According to DFT (r2SCAN), SnSi7C8 in P3m1 (-1.2% biaxial strain in the (0001) plane) has a hole mass (harmonic mean over directions) of 0.603 m_e, an energy relative to the unstrained cell of 5.689 meV/atom and a mean in-plane stress, positive in tension of -7.077 GPa. According to rev-vdW-DF2, h-BN in P63/mmc (+1.5% biaxial strain in the (0001) plane) has an electron effective mass of 0.52 electron masses. At the PET-OMat-S (machine-learned potential) level, HgSe3Sn2 in P-3m1 shows a bulk modulus of 36 GPa. According to DFT (PBE), Ba2OPbSr in P4/mmm (+1.2% biaxial strain in the (001) plane) has a mean in-plane stress, positive in tension of 0.623 GPa. According to PET-OMat-S (machine-learned potential), La3Sn in Pm-3m has a bulk modulus of 43 GPa. At the DFT (PBE) level, LiMgSn in F-43m shows a volume of 22.3 Å³ per atom. At the DFT (PBEsol) level, AgBiCs2F6 in Fm-3m shows a hole mass (harmonic mean over directions) of 0.779 m_e. According to DFT (r2SCAN), NiO3Zn2 in P-3m1 has a magnetic moment of 0.00 μB per atom. At the MACE-MPA-0 (machine-learned potential) level, YNbO4 in P21 shows a bulk modulus of 129 GPa. According to DFT (PBEsol), CaFe2OS2 in Pmmn has a magnetic moment of 1.11 μB per atom. At the DFT-LDA level, ordered Hg0.5Zn0.5S in P3m1 shows a lattice constant a of 3.911 Å, a lattice constant c of 26.07 Å, a density of 6.348 g/cm³, a mean distance to the nearest neighbour of 2.361 Å, a shortest distance from Hg to its first shell of neighbours of 2.470 Å and a longest distance from Hg to its first shell of neighbours of 2.501 Å. According to DFT (PBE), a 2D sheet of SSeSn (-1.5% uniaxial strain in its plane, at right angles to a shortest lattice vector) has a theoretical band gap of 0.80 eV. At the DFT (PBE) level, MnFeNi4Pd2 in P-4m2 shows a volume of 12.6 Å³ per atom. According to WC, O6SnSr2Ti in I4/m (remark: doubtful: it includes the strain energy of another functional's geometry) has a formation energy of -2.76 eV per atom. According to DFT-LDA, C2I2SrZr in Cm (+2.4% biaxial strain in the (001) plane, other dimensions held) has a theoretical band gap of 0.00 eV. According to SevenNet-0 (machine-learned potential), CsCl-type IrGa in Pm-3m has a bulk modulus of 206 GPa. At the DFT (PBE) level, Fe (elemental iron) in I4/mmm (+1.2% uniaxial strain along [001]) shows a magnetic moment of 0.00 μB per atom. As measured, Fe (bct, I4/mmm) has a saturation moment per atom of 2.2 μB (40 K, 0.8 nm film on MgO(001), Au capped, polarised neutron reflection). According to PBE+D3(BJ), MoReS2Se2 in Cm (+1% biaxial strain in the (100) plane) has a lattice constant a of 12.36 Å, a lattice constant b of 3.197 Å, a lattice constant c of 5.683 Å, a density of 7.553 g/cm³, a mean distance to the nearest neighbour of 2.425 Å and a shortest distance from Se to its first shell of neighbours of 2.528 Å. According to PBE+D3(BJ), Mo2S8TaW in Pmm2 (-1.6% uniaxial strain along [001]) has a volume of 17.4 Å³ per atom. At the HSE06@PBE level, a 2D sheet of SnS (stannous sulfide) shows a theoretical smallest direct gap of 2.089 eV. At the RPBE+D3 level, AlGa2N3 in P63mc shows an electron effective mass of 0.21 electron masses. According to MACE-MPA-0 (machine-learned potential), AlB4GaV4 in Cmmm has a volume of 10.2 Å³ per atom. According to GFN1-xTB (tight binding), AlB7P8 in Imm2 has a volume of 16.5 Å³ per atom. According to BLYP, B3Ca3LiMgN6 in R-3m (+3.6% biaxial strain in the (0001) plane, other dimensions held) has a theoretical smallest direct gap of 2.362 eV. According to DFT (PBE), AuCoCu in P3m1 (at 5 GPa) has a magnetic moment of 0.00 μB per atom. According to PET-OMat-S (machine-learned potential), GeSi2 in Cm (+0.75% biaxial strain in the (001) plane) has a volume of 21.6 Å³ per atom. According to DFT (PBE), AuErSn in F-43m has a density of 10.30 g/cm³, a mean distance to the nearest neighbour of 2.935 Å, a lattice constant a of 6.777 Å and a mean distance from the Er site to its 4 nearest neighbours of 2.935 Å. When it is measured, a = 6.605 Å (powder X-ray diffraction). According to DFT (PBEsol), Cl8ScTa in P2 (remark: doubtful) has a hole mass (harmonic mean over directions) of 2.116 m_e. At the r2SCAN+D3(BJ) level, Cu2BiSbTe4 in P21/m shows a theoretical smallest direct gap of 0.808 eV. At the DFT (r2SCAN) level, NiO (nickelous oxide) in R-3m shows a largest spin moment on one atom of 1.565 μB. Experimentally, it has an ordered moment of 2 μB (rhombohedral, for Ni, neutron diffraction). According to SCAN, L11 CoPt in R-3m has a density of states within about 0.2 eV of the Fermi level of 0.818 states/eV per atom, a mean Fermi velocity of 4.678 10⁵ m/s, a spin polarisation near the Fermi level of -61.24 % and a largest spin moment on one atom of 2.027 μB. Experiment gives CoPt (P4/mmm) an ordered moment of 1.7 μB (powder, for Co, neutron diffraction). According to DFT (PBEsol), BaHgO2 in R-3m has a theoretical smallest direct gap of 2.674 eV.